DFT results

YAlO₃ perovskite; MACE-MPA-0 (machine-learned potential); E_f: -3.46 eV per atom [observed: formation enthalpy = -1813.4 kJ/mol (perovskite, 298 K)]
GeSb2SeTe3, sheet, +1% uniaxial strain along a shortest lattice vector, other dimensions held; CHGNet 0.3.0 (machine-learned potential); E_strain: 0.125 meV atom⁻¹; uniaxial membrane stress (negative in compression): 0.174 N/m
In₂BAlN₄ [Cm]; PBE (remark: without LO-TO splitting); top zone-centre optical mode: 951 1/cm
Sc3AlN4 [R-3m]; B3LYP+D3(BJ)-ATM; calculated VBM–CBM gap: 1.72 eV
MgHfO₃ [C2/m]; WC; electron band mass: 0.41 m_e
CdAs₂ [Pna2₁]; PET-OMat-S (machine-learned potential); lowest zone-center optical phonon frequency (negative if imaginary): 36.49 1/cm
GaSnS2 [R-3m], at 7.5 GPa; PBEsol; near-Fermi-level density of states (DOS, window half-width ≈ 0.2 eV): 0.388 states/eV per atom; average Fermi velocity: 6.507 10⁵ m/s
Ca2TiSnO6 [P4/mmm]; LDA (remark: doubtful: it includes the strain energy of another functional's geometry); E_f: -2.99 eV per atom
ZnTe [F4̄3m], under uniaxial strain of +1.5% in the [110] direction; r2SCAN; cell volume per atom: 28.5 Å³ per atom [observed: unstrained ZnTe (F-43m): volume = 28.08 Å³/atom (diffraction)]
Bi2OSI2 [P-4m2]; LDA; electron band mass: 0.19 m_e
WMo₃Se₂Te₆ [P3m1], under uniaxial strain of +0.75% in the [0001] direction; rVV10; cell volume per atom: 25.4 Å³ per atom
SnSi4C5 [P3m1]; PBE+D2 (remark: doubtful: it includes the strain energy of another functional's geometry); E_f: 0.02 eV per atom